Calculated properties

Calculations on InAl₄N₄As in I4̄ with PBEsol yield a cell volume per atom of 13.3 Å³/atom. With HSE06, we obtain for CaF2-type uranium dinitride a cell volume per atom of 11.8 Å³/atom. In the lab, it shows a volume of 12.40 Å³/atom (diffraction). Calculations on In₃GaAl₂As₂P₄ in Cm with r2SCAN yield a cell volume per atom of 23.7 Å³/atom. Calculations on Ag2SnS2Se in Cmc21 with HSE06 yield a cell volume per atom of 25.9 Å³/atom. Calculations on Ag2Cu2Pd in Amm2 with EAM (force field) yield a cell volume per atom of 14.7 Å³/atom. With r²SCAN+D3(BJ), we obtain for HgGaSbTe in R3m a cell volume per atom of 31.4 Å³/atom. With SOGGA, we obtain for TaMoRuRh₅ in Amm2 a cell volume per atom of 13.9 Å³/atom. Calculations on CoCuC₈N₁₂ in Cmmm with rev-vdW-DF2 (remark: not the ground state) yield a cell volume per atom of 14.7 Å³/atom. Calculations on ordered FeSi₀.₅Ge₀.₅ in P4/mmm with PBEsol yield a cell volume per atom of 11.1 Å³/atom. Calculations on ordered Ga₀.₄Al₀.₆N in Imm2 with r2SCAN yield a cell volume per atom of 10.8 Å³/atom. Calculations on Rb2Na2Pb4Sb3As in Cm with PET-MAD-S 1.6 (machine-learned potential) yield a cell volume per atom of 35.4 Å³/atom. With PET-OMat-S (machine-learned potential), we obtain for Cu₃AsSe₄ in Pmm2 a cell volume per atom of 22.3 Å³/atom. Calculations on ZrPtIn in F4̄3m with r2SCAN yield a cell volume per atom of 22.0 Å³/atom. With PBEsol, we obtain for La₃YSb₄ in Cmmm a cell volume per atom of 32.3 Å³/atom. Calculations on La₃InGa in Fmmm with LDA yield a cell volume per atom of 28.4 Å³/atom. With HSE06, we obtain for BeCdHg2Te4 in I-4 a cell volume per atom of 31.5 Å³/atom.